Sr$_{4}$S$_{3}$Se (No. 221); DFT-PBEsol; electron band mass 0.39 m_e
BaSr$_{2}$Zn (No. 139); PET-OMat-S (machine-learned potential) (remark: without LO-TO splitting); highest Γ-point phonon frequency 102 1/cm
SrBaCu$_{2}$As$_{2}$ (No. 164); optB86b-vdW+U; density of states within about 0.2 eV of the Fermi energy 0.154 states/eV per atom
ScSb$_{2}$Se$_{2}$S$_{2}$Br (No. 12), +1% axial strain in the [010] direction; HSE06+D3(BJ); computed bandgap 1.8 eV
Ni2AuCu3 (P4/mmm); SCAN (remark: doubtful: the average over energy may be far from the value at the Fermi level itself, and can even change the other way); density of states within about 0.2 eV of the Fermi energy 0.696 states/eV per atom
erbium oxysulfide (Er$_{2}$O$_{2}$S) (No. 164); SevenNet-0 (machine-learned potential); cell volume per atom 16 Å^3/atom
NiPt (No. 166); DFT (LDA); density of states within about 0.2 eV of the Fermi energy 1.707 states/eV per atom; Fermi-surface average of v$_{F}$ 2.852 10⁵ m/s; spin polarization around the Fermi energy -55.22 %; largest single-site spin moment (m$_{max}$) 0.721 μB; vs experiment: Ni0.5Pt0.5 (alloy, Fm-3m): ordered moment 0.28 μB (for Ni, magnetic diffuse neutron scattering)
VNbW$_{2}$C$_{2}$ (No. 6); r2SCAN+rVV10; cell volume per atom 12 Å^3/atom
NbWS$_{4}$ (No. 10); r2SCAN+rVV10 (remark: doubtful: the cell and its end members may not have kept one structure); ΔH$_{mix}$ relative to NbS$_{2}$ (P$\bar{3}$m1) and WS$_{2}$ (P$\bar{3}$m1) 1.643 meV/atom
SrGa$_{4}$O$_{7}$ (No. 15); SCAN0; computed bandgap 5.4 eV
BiAg$_{2}$GaS$_{4}$ (No. 82); DFT-r2SCAN; cell volume per atom 25 Å^3/atom
HgZnSSe (No. 156), biaxially strained by +3% in the (0001) plane; DFT-r2SCAN; frequency of the lowest Γ-point optical mode (negative values denote imaginary frequencies) 33.75 1/cm; phonon thermal conductivity along the c-axis at 300 K 0.854 W/mK